Calculated properties

AlGaSe2Te (R3m) by PBE+D3(BJ) (remark: doubtful) -> lattice constant c 28.36 Å
MgCu2SnTe4 (I-4, No. 82) by SCAN -> atomic volume 29.5 Å³ per atom
BaSr2Zr3O9 (P-3m1), on the lattice of BaSr2Ti3O9 by DFT (PBEsol) -> softest optical mode frequency at q = 0 (negative if unstable) -243.0 cm-1
In5GaAlN7 (R3m, No. 160), +2.4% biaxial strain in the (0001) plane, other dimensions held by GFN1-xTB (tight binding) -> elastic strain energy 10.08 meV atom⁻¹, ⟨σ∥⟩ (tension positive) 4.003 GPa
KAgO (I4/mmm), +4.5% shear strain between [110] and [001] by DFT (PBEsol) -> electron band mass 0.55 mₑ
Ag5Pb2O6 (P-31m, No. 162) by DFT (PBE) -> density of states within about 0.4 eV of the Fermi energy 0.115 states/eV per atom
ZrAgGe (I4/mmm, No. 139), +0.5% uniaxial strain along [110] by PET-MAD-S 1.6 (machine-learned potential) -> atomic volume 18.5 Å³ per atom
SbInS2Te (Imm2) by HSE06@PBE -> theoretical VBM–CBM gap 0.63 eV
ZrBrCl (P4/nmm, No. 129) by TPSS -> density of states within about 0.2 eV of the Fermi energy 1.583 states/eV per atom
rutile TiO2 (P42/mnm), +3% biaxial strain in the (100) plane by GW (G0W0 from LDA) -> theoretical smallest direct gap 3.152 eV; vs expt.: unstrained TiO2 (rutile, P42/mnm): smallest direct gap = 3.2 eV
ordered Hf0.5Ti0.5O2 (Pmn21, No. 31), -2.4% biaxial strain in the (010) plane by DFT (PBEsol) -> theoretical VBM–CBM gap 3.78 eV; vs expt.: Hf0.5Ti0.5O2 (orthorhombic, Pbcn): optical gap = 3.42 eV (film, as deposited, indirect allowed transition, XPS Hf:Ti 0.48:0.52, optical absorption)
Ti6O (P-31m, No. 162) by DFT-LDA -> density of states within about 0.2 eV of the Fermi energy 0.766 states/eV per atom
SnSiO4 (Cmmm), -1.6% uniaxial strain along [100] by PBE0@PBE -> theoretical VBM–CBM gap 4.92 eV
SnSi5 (P3m1) by r2SCAN meta-GGA (remark: doubtful: the gap is so narrow that the bands may be inverted) -> harmonic mean of the directional hole effective masses 0.194 mₑ
TiCu (P-6m2, No. 187), -1.6% biaxial strain in the (0001) plane by DFT-LDA -> atomic volume 12.9 Å³ per atom; vs expt.: unstrained TiCu (P4/mmm): volume = 14.08 Å³/atom (diffraction)
TiSnS2Se2, freestanding sheet, on the lattice of HfSnS2Se2 by vdW-DF-cx -> density of states within about 0.2 eV of the Fermi energy 0.195 states/eV per atom
Ga8PAs6Sb (Pmm2, No. 25), -1% biaxial strain in the (001) plane by GFN1-xTB (tight binding) -> elastic strain energy 1.300 meV atom⁻¹, ⟨σ∥⟩ (tension positive) -0.862 GPa
1T-PtS2 (P-3m1) by r2SCAN+rVV10 -> atomic volume 18.7 Å³ per atom; vs expt.: volume = 18.26 Å³/atom (diffraction)
YGaAlN3 (Cm), +3% uniaxial strain along [100], other dimensions held by mBJ -> electron band mass 0.81 mₑ
spinel Si3N4 by DFT (PBEsol) (remark: without LO-TO splitting) -> highest-frequency Γ mode without LO–TO splitting 955 cm-1; vs expt.: Si3N4 (P63/m): highest zone-centre phonon = 1047 cm⁻¹ (Raman)
PbCdBr4 (P2/m, No. 10) by DFT (PBE) -> harmonic mean of the directional hole effective masses 1.199 mₑ
ordered Hf0.5Zr0.5 (P-6m2, No. 187), -4.5% biaxial strain in the (0001) plane by r2SCAN meta-GGA -> theoretical VBM–CBM gap 0.00 eV
SiO2 (C2/c, No. 15), -2.25% biaxial strain in the (001) plane by r2SCAN+D3(BJ) -> theoretical VBM–CBM gap 6.21 eV; vs expt.: unstrained SiO2 (phase not stated): band gap = 9.0 eV (indirect)
SnGeSSe (Pmn21, No. 31) by DFT (PBE) -> theoretical VBM–CBM gap 0.78 eV